HSE06@PBE predicts that SnGeSeTe (R3m) has a theoretical band gap Eg of 0.66 eV. PBE0@PBE predicts that a (0001)-oriented surface of magnesium metasilicate ilmenite (9.2 Å thick film) has a theoretical band gap Eg of 6.23 eV. When bulk MgSiO3 (enstatite, Pbca) is measured, the band gap is 8.8 eV (300 K, normal-incidence specular reflectance). LDA gives the (001) surface of Ti2Ag (I4/mmm) (5.9 Å film) a theoretical band gap Eg of 0.00 eV. revPBE predicts that WSi3C4 (P-43m) has a theoretical band gap Eg of 0.00 eV. PBE gives In2Au (P4/nmm, No. 129) a theoretical band gap Eg of 0.00 eV. Measurements on In2Au (Fm-3m) find a band gap of 0 eV (a metal, no gap). PBE predicts that Ni2Rh3Ru (C2/m, No. 12) has a theoretical band gap Eg of 0.00 eV. r²SCAN+SOC predicts that a (10-11)-oriented surface of ordered Hf0.2Zr0.8Se2 (R-3m, No. 166) (8.5 Å thick film) has a theoretical band gap Eg of 0.22 eV. HSE06 predicts that a (11-20)-oriented surface of GaIn2PAs2 (P3m1, No. 156) (4.2 Å thick film) has a theoretical band gap Eg of 2.31 eV. revTPSS gives Pb3SSe2 (Immm, No. 71) a theoretical band gap Eg of 0.39 eV. LDA gives Ga2AsBi (R3m, No. 160) a theoretical band gap Eg of 0.00 eV. HSE06 gives a (0001)-oriented surface of tellurium (Te) (P3_121, No. 152) (6.0 Å thick film) a theoretical band gap Eg of 0.54 eV. In experiments on bulk Te (P3121), the band gap is 0.33 eV (0 K). HSE06 gives a slab cut parallel to the (010) plane of Hg2CdTe3 (slab thickness ca. 14 Å, Miller indices {110} in the underlying cubic lattice, Se substitution at the outermost Te positions) a theoretical band gap Eg of 1.04 eV. PBE0 gives LiNaSeS (P3m1, No. 156) a theoretical band gap Eg of 2.36 eV. HSE06@PBE predicts that a nanosheet of 1T-hafnium diselenide (P-3m1, No. 164) (3L) has a theoretical band gap Eg of 1.16 eV. In the lab, bulk HfSe2 (P-3m1) shows a band gap of 1.1 eV. HSE06@PBE gives the (11-20) surface of wurtzite CdS (P63mc) (6.2 Å film) a theoretical band gap Eg of 2.97 eV. In experiments on bulk CdS (wurtzite, P63mc), the band gap is 2.42 eV (at Γ). HSE06@PBE predicts that a (11-20)-oriented surface of ordered Cd0.5Zn0.5Te (R3m, No. 160) (4.4 Å thick film) has a theoretical band gap Eg of 2.91 eV.